Simulation summary

Experiment gives bulk Li2TeS3 (P21/c) a band gap of 1.95 eV (powder, diffuse reflectance). When the (001) surface of Li2TeS3 (P21/c) (7.7 Å film) is calculated with sX-LDA, the calculated band gap is 1.59 eV.

When ZrSn3Se8 (P2/m) is calculated with HSE06+D3, the calculated band gap is 0.83 eV.

In experiments on bulk V2Cu3O8 (P-1), the band gap is 2.18 eV (powder, diffuse reflectance). When the (001) surface of mcbirneyite (V₂Cu₃O₈) (6.1 Å film) is calculated with HSE06, the calculated band gap is 2.62 eV.

When the (101) surface of NiRb₂Br₄Cl₂ (I4/mmm) (11.6 Å film) is calculated with HSE06, the calculated band gap is 1.05 eV.

When the (001) surface of In₂IrBa (Cmcm) (8.1 Å film) is calculated with BEEF-vdW, the calculated band gap is 0.00 eV.

Experiment gives PbSbO2I (alloy, I4/mmm) a band gap of 2.48 eV (UV/Vis diffuse reflectance). We ran HSE06 on PbSbO2I (Cmcm) and found that its calculated band gap is 2.51 eV.

In experiments on AlLa3 (P63/mmc), the band gap is 0 eV (a metal, no gap). We ran r²SCAN on D019 AlLa₃ and found that its calculated band gap is 0.00 eV.

We ran PBEsol on the (110) surface of SnZnRhRu (F4̄3m) (4.4 Å film) and found that its calculated band gap is 0.00 eV.

When the (001) surface of Mg6Pt5Ag (P2/m) (6.8 Å film) is calculated with HSE06, the calculated band gap is 0.00 eV.

When the (010) surface of OsCsNO₃ (Pnma) (7.3 Å film) is calculated with PBEsol, the calculated band gap is 3.11 eV.

We ran HSE06 on the (100) surface of Pb₂Lu (I4/mmm) (9.6 Å film) and found that its calculated band gap is 0.00 eV.

When the (100) surface of Sc2InN3 (P4/nmm) (9.6 Å film) is calculated with vdW-DF2 (remark: doubtful: the gap is so narrow that the bands may be crossed or inverted), the calculated band gap is 0.05 eV.

When UHg2 (P6/mmm) is calculated with HSE06, the calculated band gap is 0.00 eV.

When the (100) surface of Au4Cu4In (I4/m) (12.1 Å film) is calculated with HSE06, the calculated band gap is 0.00 eV.

We ran HSE06 on the (001) surface of CaCo4In6 (I-42m) (4.8 Å film) and found that its calculated band gap is 0.00 eV.

We ran PBEsol on TaLa₂N₃O (Immm) and found that its calculated band gap is 0.20 eV.

We ran mBEEF on the (100) surface of CrMoW (P4/nmm) (6.1 Å film) and found that its calculated band gap is 0.00 eV.

We ran HISS on the (001) surface of GaAl4N5 (Immm) (21.7 Å film) and found that its calculated band gap is 2.96 eV.

We ran MS0 on the (100) surface of AgBa₂SbO₆ (I4/m) (11.2 Å film) and found that its calculated band gap is 0.79 eV.

We ran HISS on the (010) surface of Rb₂HOBr (P2₁/m) (4.4 Å film) and found that its calculated band gap is 5.22 eV.

We ran mBEEF on the (112̄0) surface of InBaGe (P3m1) (4.6 Å film) and found that its calculated band gap is 0.00 eV.

When the (100) surface of TiCu4 (I4/m) (11.6 Å film) is calculated with PBEsol, the calculated band gap is 0.00 eV.

We ran r²SCAN on the (112̄0) surface of CuAuBa₂As₂ (P6̄m2) (4.4 Å film) and found that its calculated band gap is 1.01 eV.

We ran SCAN+rVV10 on NiBa₃O₄ (R3̄c) and found that its calculated band gap is 1.14 eV.